DFT results

Compound & Space group & Case & experiment & Functional & Remark & Highest-frequency Γ mode without LO–TO splitting [cm-1] \\
\hline
trigonal RbPbSbCl$_{6}$ & P312, #149 & under an applied pressure of 0.5 GPa & - & r²SCAN & without LO-TO splitting & 246 \\
NbPt2Al & P4/mmm & - & - & GGA-PBEsol & without LO-TO splitting & 328 \\
monoclinic In$_{2}$AlPSb$_{2}$ & Cm, #8 & under an applied pressure of 2 GPa & - & PET-OMat-S (machine-learned potential) & without LO-TO splitting & 413 \\
tetragonal InAlN$_{2}$ & P-4m2, #115 & under an applied pressure of 6 GPa & - & GGA-PBEsol & without LO-TO splitting & 659 \\
3C-silicon carbide & F-43m, #216 & (111) biaxial strain, ε$_{∥}$ = +1%, ε$_{⊥}$ = 0 & unstrained SiC (3C (zinc blende), F-43m): highest zone-centre phonon = 797.5 cm⁻¹ (292 K, FTIR reflectance) & GFN1-xTB (tight binding) & without LO-TO splitting & 674 \\
δ-tungsten mononitride & - & (10-10) plane strained biaxially by +1% & - & SevenNet-0 (machine-learned potential) & without LO-TO splitting & 290 \\
rhombohedral Sc$_{2}$SbSe & R-3m, #166 & - & - & LDA & without LO-TO splitting & 253 \\
InGaAl2P4 & P-42m & - & - & r²SCAN & without LO-TO splitting & 426 \\